DFT results

compound, symmetry, system, functional, remark, result, measured
WTeO6, #4, -, MACE-MPA-0 (machine-learned potential), doubtful, volume 13.7 Å^3/atom, -
CeOS, P3m1, -, PBE+D3(BJ), doubtful, reciprocal of the direction-averaged inverse hole effective mass 2.621 m0, -
Y2Ni2SiTe(11-20) surface, #160, film 6.4 angstroms in thickness, DFT (PBE), -, calculated Eg 0.00 eV, -
Ru2Al3, #139, "Ga-on-Al substitution (next to 9 Al and 5 Ru), 16.7% Ga doping", RPBE, -, DOS within ~0.4 eV of EF 0.356 states/eV per atom, -
titanium orthosilicate(100) surface, #65, film 12.5 angstroms in thickness, DFT (PBE), -, VBM depth below vacuum 7.56 eV, -
ordered Hf0.75Zr0.25O2, #1, -, rev-vdW-DF2, doubtful: it includes the strain energy of another functional's geometry, formation energy from the elements -3.76 eV atom⁻¹, -
ScInAlN3, #156, -, DFT (PBE), -, mean clamped-ion dielectric constant 8.075, -
YTiSi, #129, "Al-on-Si substitution, 12.5% Al doping", DFT (PBEsol), -, unit cell dimension a 4.003 angstrom; c-axis length 7.545 angstrom; average nearest-neighbor distance at the 9-coordinate dopant site 2.896 angstrom; relative change in mean atomic volume 1.081 %, -
Sb2STe2, #156, -, r2SCAN meta-GGA, -, calculated electronic gap between occupied and empty levels 0.000 eV, -
Hf3S2Se2Te2, -, "neutral vacant Hf site (next to 1 S, 3 Se and 2 Te) in a sheet, simulation box of 27 atoms", r2SCAN meta-GGA, -, vacuum work function 5.85 eV, -
NbAs2, C2/m, "(100) surface, 16.4 Å film", HSE06 hybrid DFT, -, calculated Eg 0.00 eV, "bulk NbAs2 (C2/m): band gap 0 eV (a metal, no gap)"
NiO, Fm-3m, "(001) surface, 12.6 Å film", SevenNet-l3i5 (machine-learned potential), not the ground state, surface energy 1.28 J m⁻², -